{"compound": "VFe₂Pt₃", "space_group": "P4/mmm", "method": "optPBE-vdW", "DOS near EF (about ±0.4 eV) [states/eV per atom]": 0.836, "spin polarization near the Fermi level [%]": -16.24, "maximum spin magnetic moment on a single atom [μB]": 2.782}
{"compound": "PtCoMn₄", "space_group": "P2₁/m", "method": "DFT (LDA)", "remark": "doubtful: the run may have ended in a false, metastable or unconverged electronic or spin state", "DOS near EF (about ±0.4 eV) [states/eV per atom]": 1.646, "maximum spin magnetic moment on a single atom [μB]": 0.000}
{"compound": "MnCu4In", "space_group": "P63mc", "method": "DFT (PBEsol)", "DOS near EF (about ±0.4 eV) [states/eV per atom]": 0.367, "spin polarization near the Fermi level [%]": -1.99, "maximum spin magnetic moment on a single atom [μB]": 3.961, "measured": "ordered moment 4.5 μB (for Mn, at 22 K, by neutron diffraction)"}
{"compound": "Zr₃Ti₃CoSe₂", "space_group": "P6̄2m", "method": "DFT (r2SCAN)", "DOS near EF (about ±0.4 eV) [states/eV per atom]": 0.747, "polycrystalline shear modulus in the Voigt-Reuss-Hill approximation [GPa]": 79.35, "VRH Young's modulus [GPa]": 200.2, "stiffness matrix element C11 [GPa]": 229.6, "stiffness matrix element C12 [GPa]": 88.04, "stiffness matrix element C13 [GPa]": 98.10}
{"compound": "La₂Pd₃Ge₅", "space_group": "C2/c", "method": "hybrid DFT (HSE06)", "DOS near EF (about ±0.4 eV) [states/eV per atom]": 0.279}
{"compound": "ordered Zr₀.₅Ti₁.₅Ru", "space_group": "P4/mmm", "system": "W at the Ti position (13-fold site), site fraction 1/12", "method": "DFT (PBEsol)", "DOS near EF (about ±0.4 eV) [states/eV per atom]": 0.723}
{"compound": "Ca2RuRh3Si4", "space_group": "P-4m2", "method": "DFT (r2SCAN)", "DOS near EF (about ±0.4 eV) [states/eV per atom]": 0.365}
{"compound": "Hf4Al3", "space_group": "Cmmm", "system": "neutral Hf vacancy (15-fold site), 28-atom cell", "method": "DFT (PBEsol)", "DOS near EF (about ±0.4 eV) [states/eV per atom]": 0.640}
{"compound": "ZrGe", "space_group": "Pnma", "system": "Al substituting for Ge, 1 in 16", "method": "DFT (r2SCAN)", "DOS near EF (about ±0.4 eV) [states/eV per atom]": 0.322}
{"compound": "ordered PtSe₁.₆Te₀.₄", "space_group": "P3̄m1", "method": "r2SCAN+rVV10", "DOS near EF (about ±0.4 eV) [states/eV per atom]": 0.282}
{"compound": "ZrNiInSe₃", "space_group": "Cmcm", "system": "neutral vacant Ni site, 36-atom simulation cell", "method": "HISS", "DOS near EF (about ±0.4 eV) [states/eV per atom]": 0.288}
{"compound": "Ir₂Si", "space_group": "Pnma", "system": "Co at the Ir position (site 1 of 2), site fraction 1/16", "method": "hybrid DFT (HSE06)", "DOS near EF (about ±0.4 eV) [states/eV per atom]": 0.337}
{"compound": "WMo8Pt3", "space_group": "P2/m", "system": "neutral Pt vacancy (next to 10 Mo and 2 W), 24-atom cell", "method": "DFT (PBEsol)", "DOS near EF (about ±0.4 eV) [states/eV per atom]": 0.901}
{"compound": "Ti2Si", "space_group": "P31m", "system": "neutral Ti vacancy (11-fold site), 27-atom cell", "method": "r2SCAN-L", "DOS near EF (about ±0.4 eV) [states/eV per atom]": 0.867}
{"compound": "NbPdCu4", "space_group": "F-43m", "system": "Mn substituting for Nb, 1 in 4", "method": "hybrid DFT (HSE06)", "DOS near EF (about ±0.4 eV) [states/eV per atom]": 0.355, "spin polarization near the Fermi level [%]": -0.73, "net spin magnetisation per cell [μB]": 4.228, "maximum spin magnetic moment on a single atom [μB]": 4.527}
{"compound": "B8 AlAs", "system": "Be at the Al position, site fraction 1/18", "method": "hybrid DFT (HSE06)", "DOS near EF (about ±0.4 eV) [states/eV per atom]": 0.202}